First-principles data

compound, space group, system, theory, remark, result, expt.
Cu3Ni2, "R-3m, #166", -, PBEsol, -, lattice constant a 2.481 Å; length of lattice vector c 30.54 Å; calculated density 9.422 g/cm3; nearest-neighbor distance averaged over all atoms 2.480 Å; shortest center-to-vertex distance in the Cu coordination polyhedron 2.480 Å; longest Cu bond length in the first coordination shell 2.521 Å, -
HgCaAs, "P63/mmc, #194", -, PBE, -, formation energy from the elements -0.67 eV per atom, -
Al3PSb2, "P3m1, #156", -, PBE, -, average volume per atom 27.0 A^3/atom, -
GaAuScLu, "F-43m, #216", -, PBE, -, average volume per atom 20.8 A^3/atom, -
Hf2Zr2Ti3N7, R3m, -, LDA, -, lattice constant a 3.095 Å; length of lattice vector c 52.78 Å; calculated density 8.886 g/cm3; nearest-neighbor distance averaged over all atoms 2.170 Å; shortest center-to-vertex distance in the Zr coordination polyhedron 2.236 Å; longest Zr bond length in the first coordination shell 2.240 Å, -
WZ aluminium arsenide, -, +1% biaxial strain in the (0001) plane, PBE, without LO-TO splitting, highest phonon wavenumber at q = 0 (without LO–TO splitting) 345 cm⁻¹, "unstrained AlAs (zinc blende, F-43m): highest zone-centre phonon 363 cm⁻¹ (Raman)"
ordered Cd0.5Zn0.5Te, "P-4m2, #115", -, PW91, -, lowest zone-center optical phonon frequency (negative if imaginary) 40.74 cm⁻¹, -
berndtite (stannic sulfide), "P-3m1, #164", +1% biaxial strain in the (0001) plane, PBE+D3(BJ), without LO-TO splitting, highest phonon wavenumber at q = 0 (without LO–TO splitting) 327 cm⁻¹, "unstrained SnS2 (P-3m1): highest zone-centre phonon 339 cm⁻¹ (single crystal, room-temperature far-infrared reflectivity)"
In2ScYN4, "P4/mmm, #123", -, r2SCAN, -, calculated band gap 0.50 eV, -
Pt2SSe3, P3m1, +2.4% uniaxial strain along [11-20], optB88-vdW, doubtful, density of states within about 0.2 eV of the Fermi energy 0.212 states/eV per atom, -
AgCu, "Pm-3m, #221", -, PBEsol, -, calculated density 10.16 g/cm3; nearest-neighbor distance averaged over all atoms 2.630 Å; lattice constant a 3.037 Å; mean Ag-site bond distance (CN = 8) 2.630 Å, AgCu (amorphous): density 9.75 g/cm³ (metallic glass)
Ti2N2O, "Cmc21, #36", -, SevenNet-0 (machine-learned potential), -, average volume per atom 16.5 A^3/atom, -
ordered MgS0.5Te0.5, "R3m, #160", -, PBEsol, without LO-TO splitting, highest phonon wavenumber at q = 0 (without LO–TO splitting) 344 cm⁻¹, -
ordered Mg0.5Zn0.5Se, "R-3m, #166", +1% uniaxial strain along [0001], PBE, -, average volume per atom 20.3 A^3/atom, -
wurtzite lithium chloride, -, -, PBEsol, -, arithmetic mean of the Voigt and Reuss shear moduli 7.36 GPa; modulus of elasticity (Hill average) 20.18 GPa; elastic stiffness coefficient c11 36.43 GPa; elastic stiffness coefficient c12 22.59 GPa; elastic stiffness coefficient c13 20.89 GPa, "LiCl (Fm-3m): shear modulus 19.3 GPa; LiCl (NaCl structure, Fm-3m): Young's modulus 47.97 GPa (polycrystal, 298 K, Voigt-Reuss-Hill average of single-crystal constants, from single-crystal elastic constants)"
ordered ZnS0.5Se0.5, "Cm, #8", -, revPBE+D3(BJ), -, calculated lowest direct band-gap energy E_dir 1.832 eV, -